Task: estimate the PBEsol result for CoPd5 (space group P-6m2) (+0.8% biaxial strain in the (0001) plane).
Answer: V/N 14.2 Å3/atom

Q: What does MACE-MPA-0 (machine-learned potential) give for BaPtCdGa2 (space group I-4m2) (-1.5% uniaxial strain along [110])?
A: The V/N is 23.4 Å3/atom.

Task: estimate the r2SCAN+rVV10 result for MnGeTe4 (space group C2/m).
Answer: V/N 26.6 Å3/atom

Task: estimate the PET-OMat-S (machine-learned potential) result for MgCr2Pd9 (space group I4/mmm) (remark: not the ground state).
Answer: V/N 15.1 Å3/atom

Task: estimate the rVV10 result for C16H16N2Se4 (space group P-1).
Answer: V/N 11.1 Å3/atom

When Bi2Te2S (R-3m) is measured, the volume is 32.29 Å³/atom (diffraction).
Task: estimate the r2SCAN+D3(BJ) result for tetradymite (Bi2Te2S).
Answer: V/N 31.8 Å3/atom

Task: estimate the PET-OMAD-S (machine-learned potential) result for ScIn2Al2N5 (space group R3m).
Answer: V/N 13.2 Å3/atom

Q: What does PET-MAD-S 1.6 (machine-learned potential) give for Ti8Ir (space group I4/mmm)?
A: The V/N is 16.6 Å3/atom.

Q: What does Hartree-Fock give for SrZnBiF (space group P4/nmm) (+0.5% equibiaxial strain in (001))?
A: The V/N is 25.4 Å3/atom.

Task: estimate the vdW-DF3-opt1 result for HfWMn4 (space group P-3m1).
Answer: V/N 12.8 Å3/atom

Task: estimate the PET-OMAD-S+D3(BJ) (machine-learned potential) result for Sc2InAlN4 (space group Cm).
Answer: V/N 10.6 Å3/atom

Q: What does HSEsol+SOC give for LaSn (space group Pm-3m)?
A: The V/N is 30.0 Å3/atom.

Q: What does MACE-MPA-0 (machine-learned potential) give for Au2ZnIn3 (space group Pn-3m)?
A: The V/N is 23.6 Å3/atom.

Q: What does WC give for Ni2Nb2Si3Ge (space group P4mm)?
A: The V/N is 13.6 Å3/atom.

Measurements on unstrained C6NH6Br3 (P21/m) find a volume of 14.00 Å³/atom (133 K, diffraction).
Q: What does MACE-MPA-0+D3(BJ) (machine-learned potential) give for C6NH6Br3 (space group P21/m) (-3% equibiaxial strain in (001))?
A: The V/N is 13.8 Å3/atom.

In the lab, unstrained Ba2In2O5 (Ima2) shows a volume of 16.97 Å³/atom (diffraction).
Task: estimate the SevenNet-0+D3(BJ) (machine-learned potential) result for Ba2In2O5 (space group Ima2) (-2% uniaxial strain along [010]).
Answer: V/N 17.3 Å3/atom

Q: What does HSE06 give for Ni6AlGaSi4 (space group P6/mmm)?
A: The V/N is 12.8 Å3/atom.

Q: What does HSE06 give for TiMo5 (space group Cmmm)?
A: The V/N is 15.4 Å3/atom.

Task: estimate the PET-OMat-S (machine-learned potential) result for KRuBi2O6 (space group R3).
Answer: V/N 15.9 Å3/atom

Task: estimate the SevenNet-l3i5 (machine-learned potential) result for Hf3Ga5 (space group Pmmm).
Answer: V/N 18.0 Å3/atom

Experimentally, YF3 (Pnma) has a volume of 11.96 Å³/atom (diffraction).
Q: What does HSE06 give for yttrium(III) fluoride (space group Pmmn)?
A: The V/N is 11.9 Å3/atom.

In experiments on CoIn2 (Fddd) at ambient pressure, the volume is 18.46 Å³/atom (diffraction).
Q: What does r²SCAN give for CoIn2 (space group Fddd) (P = 2.5 GPa)?
A: The V/N is 17.6 Å3/atom.

Q: What does r²SCAN give for Sr2UP2O10 (space group C2/m)?
A: The V/N is 14.1 Å3/atom.

Q: What does r2SCAN+D3(BJ) give for PtTiNb2S8 (space group P3m1) (at 4.5 GPa)?
A: The V/N is 17.7 Å3/atom.